rVV10 run on C7H5P [Pc] finished: V/N = 11.8 Å³/atom
LDA run on Ruddlesden-Popper Ba2SnO4 [I4/mmm] finished: V/N = 15.9 Å³/atom [experimental value: volume = 16.17 Å³/atom (diffraction)]
PET-OMAD-S+D3(BJ) (machine-learned potential) run on gray As [R-3m], -1% uniaxial strain along [1-100] (remark: doubtful: it relaxed to a cell whose proportions differ from the given one's by over 8%) finished: V/N = 19.6 Å³/atom [experimental value: unstrained As (R-3m): volume = 21.33 Å³/atom (78 K, diffraction)]
HSE06 run on Sc8HfP6 [R-3], at a pressure of 1.5 GPa finished: V/N = 20.0 Å³/atom
r2SCAN run on CuTeBiSe [R3m] finished: V/N = 30.9 Å³/atom
PBEsol run on rhombohedral barium bismuthate, uniaxially strained by -1% along [0001] finished: V/N = 16.3 Å³/atom [experimental value: unstrained BaBiO3 (R-3): volume = 16.58 Å³/atom (diffraction)]
CHGNet 0.3.0 (machine-learned potential) run on CoRh3Bi4P4 [P1] finished: V/N = 19.9 Å³/atom
SevenNet-0 (machine-learned potential) run on Ag3In4 [C2/m] finished: V/N = 24.5 Å³/atom
LDA run on magnesium hexafluorozirconate [P4/mmm], under biaxial strain of +0.8% in the (001) plane finished: V/N = 16.4 Å³/atom
rev-vdW-DF2 run on LiO2I [P42/ncm] finished: V/N = 14.0 Å³/atom
PET-OMat-S (machine-learned potential) run on Mg4La4Zn3CdIn4 [P-43m] finished: V/N = 25.3 Å³/atom
LDA run on tetragonal yttrium dicarbide finished: V/N = 13.0 Å³/atom [experimental value: volume = 13.95 Å³/atom (diffraction)]
vdW-DF2 run on IrGe [Pnma] finished: V/N = 18.0 Å³/atom [experimental value: volume = 15.37 Å³/atom (diffraction)]
HSE06 run on NbCoCu4 [F-43m], under biaxial strain of +3% in the (001) plane finished: V/N = 12.8 Å³/atom
r2SCAN run on Tl2MnFCl3 [Immm] (remark: not the ground state) finished: V/N = 25.0 Å³/atom
PET-MAD-S 1.6 (machine-learned potential) run on YScTi4Co2 [Pm], at 5 GPa finished: V/N = 16.9 Å³/atom
PBEsol run on FeRhPd2 [P4/mmm], FM configuration finished: V/N = 13.7 Å³/atom
MACE-MPA-0+D3(BJ) (machine-learned potential) run on CdAl2SnO6 [P-3m1] finished: V/N = 11.6 Å³/atom
r2SCAN+D3(BJ)+SOC run on pyrite platinum pernitride, under biaxial strain of -1.6% in the (001) plane finished: V/N = 9.0 Å³/atom
r2SCAN+D3(BJ) run on InGeTe3 [R-3], under biaxial strain of -4.5% in the (0001) plane finished: V/N = 29.8 Å³/atom
PET-MAD-S 1.6 (machine-learned potential) run on BaRh2Sn [P63/mmc] finished: V/N = 25.5 Å³/atom
SevenNet-0 (machine-learned potential) run on PbTi2GeO6 [Fm-3m], at a pressure of 8 GPa finished: V/N = 11.7 Å³/atom
PBEsol run on CrNbCN [C2/m] finished: V/N = 9.7 Å³/atom
PBEsol run on Ca2Rh3Zn [R-3m], uniaxially strained by +1% along [0001] finished: V/N = 17.4 Å³/atom